crystal, symmetry, case, theory, remark, result, expt.
Zr₄NbN₄, "I4/m, tetragonal", -, BLYP, -, average DOS within approximately ±0.2 eV of the Fermi level 0.363 states/eV per atom, -
EuPtGe₃, "I4mm, tetragonal", "(100)-oriented surface, 6.7 Å film", hybrid DFT (HSE06), -, average DOS within approximately ±0.2 eV of the Fermi level 0.315 states/eV per atom; spin polarization around the Fermi energy 12.02 %; max. atomic spin moment m_s 6.950 μB, -
Cu₃SbSe₄, "P4̄3m, cubic", "Sn_Sb defect, 1 in 4", hybrid DFT (HSE06), -, average DOS within approximately ±0.4 eV of the Fermi level 0.260 states/eV per atom, -
Ba₂TbSbO₆, "Fm3̄m, cubic", "(110)-oriented surface, 8.9 Å film", HSEsol, -, ionisation energy 5.00 eV, -
In₆AlGa₃P₁₀, "C2, monoclinic", -, GW (G0W0@PBE), -, calculated band gap E_g 1.64 eV, -
Zr, Fm-3m, -, PET-OMAD-S (machine-learned potential), -, cell volume per atom 22.2 Å^3/atom, Zr (Im-3m): volume = 23.72 Å³/atom (diffraction)
BaSr₂Ag₆, "P6/mmm, hexagonal", "(101̄0)-oriented surface, 14.2 Å film", DFT (r2SCAN), -, surface formation energy 0.72 J/m², -
GeSi₂, "P2₁/m, monoclinic", -, hybrid DFT (HSE06), -, lattice constant a 5.505 Å; b 3.901 Å; lattice constant c 11.71 Å; ρ_calc 3.403 g/cm³; ⟨d_NN⟩ 2.371 Å; conventional-cell β 90.00 °, -
YSc₅S₆, "C2/m, monoclinic", "(010)-oriented surface, 16.5 Å film", r2SCAN+SOC, -, surface formation energy 1.08 J/m², -
CaMn₂NAs, "Cmcm, orthorhombic", "Caᵢ⁰ defect, 30-atom cell", DFT-PBEsol, -, net spin magnetic moment per cell 0.004 μB; max. atomic spin moment m_s 1.738 μB, -
PtGaS, "P2₁, monoclinic", -, DFT-PBEsol, -, ΔH_f -0.56 eV per atom, -
Rh₅Co₇, "P3m1, trigonal", "Ag_Rh defect (site 4 of 5), 20% Ag", HISS, "doubtful: the run may have ended in a false, metastable or unconverged electronic or spin state", average DOS within approximately ±0.4 eV of the Fermi level 0.381 states/eV per atom; spin polarization around the Fermi energy -32.13 %; net spin magnetic moment per cell 18.36 μB, -
SrBi2O4, C2/m, "Ga substituting for Bi (site 2 of 2), 1 in 8", hybrid DFT (HSE06), -, calculated widest band gap in the vicinity of the Fermi level 3.889 eV; calculated occupied-unoccupied gap 3.889 eV, -
MgCdTe2, P4/mmm, -, DFT-PBEsol, -, calculated band gap E_g 0.00 eV, -
MgTiAu4, Cmmm, "(010) surface, 4.3 Å film", DFT (r2SCAN), -, vacuum work function 4.77 eV, -
Ca₂Nb₄Ir₃Pt, "Amm2, orthorhombic", -, DFT-PBEsol, -, average DOS within approximately ±0.4 eV of the Fermi level 0.587 states/eV per atom; VRH shear modulus G 52.34 GPa; Hill-averaged Young's modulus 141.0 GPa; highest Γ-point phonon frequency of the simulation cell 283.2 cm-1; polycrystalline Poisson's ratio ν (Hill average) 0.346; longitudinal wave velocity of the polycrystalline aggregate 4.728 km s⁻¹, -
IrNiSi, P4/nmm, "(100) surface, 12.2 Å film", r2SCAN+rVV10, doubtful: it includes the strain energy of another functional's geometry, surface formation energy 2.55 J/m², -
BaInAlTe4, P4/nbm, -, DFT (r2SCAN), -, hole effective mass (harmonic mean over directions) 0.758 mₑ, -
VIr3, Pm-3m, "(311) surface, 6.9 Å film", DFT (r2SCAN), -, calculated band gap E_g 0.00 eV, -
Mg₃Ag₄Al, "R3̄m, rhombohedral", -, DFT (r2SCAN), -, lattice constant a 4.612 Å; lattice constant c 22.67 Å, -
Ca₆NiSb₂, "P6̄2m, hexagonal", "As_Sb defect, 1 in 12", DFT (r2SCAN), -, average DOS within approximately ±0.4 eV of the Fermi level 0.548 states/eV per atom, -
V3Al, Pm-3n, "Mn substituting for Al, 1 in 8", DFT-PBEsol, -, average DOS within approximately ±0.4 eV of the Fermi level 1.336 states/eV per atom; net spin magnetic moment per cell 0.000 μB; max. atomic spin moment m_s 0.000 μB, -
Cu₂VS₄, "P4̄2m, tetragonal", -, rVV10, -, compression modulus 29 GPa, -
CaPdAuAg, "I4̄m2, tetragonal", "(100)-oriented surface, 4.2 Å film", HISS, -, average DOS within approximately ±0.2 eV of the Fermi level 0.245 states/eV per atom, -
YScC₃N₆, "Cm, monoclinic", -, DFT (r2SCAN), -, CBM effective mass 0.93 mₑ, -
Ta₂WCo₉, -, "(0001) film, about 12 Å thick ({111} on the underlying cubic axes), with Ir for the outermost Co", OFR2, -, vacuum work function 5.11 eV, -
cubic TiS₂, -, "Si_Ti defect, 1 in 16", DFT (r2SCAN), -, substitution energy E_sub 3.13 eV, -
VGaO2, R-3m, "(11-20) surface, 8.3 Å film", DFT (r2SCAN), -, ⟨d_NN⟩ 1.954 Å; film thickness measured between the outermost atomic centers 7.056 Å; smallest interatomic separation 1.858 Å, -
Sr₂NiCu, "P6₃/mmc, hexagonal", -, DFT-PBEsol, -, cell volume per atom 28.8 Å^3/atom, -
L10 AuCu, -, "Zn_Cu defect, 1 in 16", PET-OMat-S (machine-learned potential), -, substitution energy E_sub -0.35 eV, -
Pd₁₃Te₃, "Fd3̄m, cubic", "Cl_Te defect (site 2 of 2), 1 in 6", DFT-PBEsol, -, substitution energy E_sub 1.90 eV, -
IrRh₂In₃, "Cmmm, orthorhombic", "(010)-oriented surface, 13.1 Å film", hybrid DFT (HSE06), -, average DOS within approximately ±0.2 eV of the Fermi level 0.385 states/eV per atom, -